Calculated properties

## AgCu2Br4 (P-42m), under an applied pressure of 1 GPa
PBEsol results
calculated bandgap: 0.00 eV

## ScZr2Au3Al3 (Amm2), same cell size and shape as ScZr2Cu3Al3
HISS+SOC results
calculated bandgap: 0.00 eV

## ZrCu2Sn (P6_3/mmc)
SCAN results
calculated bandgap: 0.00 eV

## Ta6FeBi2 (P-62m), same cell size and shape as Ta6FeSb2
HSE06 results
calculated bandgap: 0.00 eV

## C22H19NOSe (P1), under an applied pressure of 3 GPa
HSE06+D3(BJ) results
calculated bandgap: 2.91 eV

## In3Al3P2Sb3As (P1)
HLE16 results
calculated bandgap: 0.76 eV

## CS2 (Pbcn)
HSE12s results
calculated bandgap: 4.05 eV

## CuPt-ordered GaP0.5As0.5, under an applied pressure of 1.5 GPa
HSE06@PBE results
calculated bandgap: 1.90 eV
observed: GaP0.5As0.5 (alloy, F-43m) at ambient pressure: band gap = 2.0 eV (300 K)

## Au5Zn4Al (P4/mmm), on the lattice of Pd5Zn4Al
PBEsol results
calculated bandgap: 0.00 eV

## BaCdZn2 (R3m)
HSE06 results
calculated bandgap: 0.00 eV

## Li2BaNb2O7 (I4/mmm)
GW (G₀W₀@HSE06) results
calculated bandgap: 3.35 eV

## AlOBr (Pmmn)
DSH results
calculated bandgap: 6.74 eV

## CuInSi2O6 (R3)
HLE17 results
calculated bandgap: 0.96 eV

## Zn3V2O8 (R-3m)
RS-DDH results
calculated bandgap: 5.15 eV
observed: Zn3V2O8 (Cmce): band gap = 2.96 eV (powder, UV-vis absorption edge with integrating sphere)

## Lu2SiSe (R-3m)
PBEsol results
calculated bandgap: 0.00 eV

## C22H12O4 (P-1)
LDA results
calculated bandgap: 1.89 eV

## Ag7AuIn2Sb (Cm)
HSE06 results
calculated bandgap: 0.00 eV

## PbLaN (P4/nmm)
SCAN results
calculated bandgap: 0.00 eV

## YHfNO2 (I212121)
DSH results
calculated bandgap: 4.13 eV

## LiZn2SbSe4 (I-42m)
r2SCANh results
calculated bandgap: 1.45 eV

## TiTaFeNi (F-43m)
PBEsol results
calculated bandgap: 0.00 eV

## Pd8Sn3Pb (Pm), uniaxially strained by -3% along [100]
r2SCAN results
calculated bandgap: 0.00 eV

## Pb4HfZr3S12 (Pm)
HSE06 results
calculated bandgap: 2.08 eV

## S (P3_221), uniaxially strained by +1% along [0001]
r2SCAN+D3(BJ) results
calculated bandgap: 2.12 eV
observed: unstrained S (Fddd): band gap = 2.6 eV (300 K)

## Pt6AgAu (P4/mmm), (001)-plane biaxial strain: +3%, cell clamped out of plane
r2SCAN results
calculated bandgap: 0.00 eV

## bcc SF6, under an applied pressure of 6 GPa
LDA (VWN) results
calculated bandgap: 6.75 eV

## FrRb2NbTe4 (I-42m)
SOGGA11 results
calculated bandgap: 1.51 eV

## CoNiV4Se8 (P-1), under an applied pressure of 5 GPa
optB88-vdW results
calculated bandgap: 0.00 eV

## TaS2 (R-3m), under an applied pressure of 4 GPa
HSE06+D3(BJ) results
calculated bandgap: 0.00 eV

## Mn2CrSnS6 (R3)
r2SCAN results
calculated bandgap: 0.00 eV

## β-oxygen (O), under an applied pressure of 0.5 GPa
TASK results
calculated bandgap: 2.84 eV

## Zr3AlN (Cmcm)
HSE06 results
calculated bandgap: 0.00 eV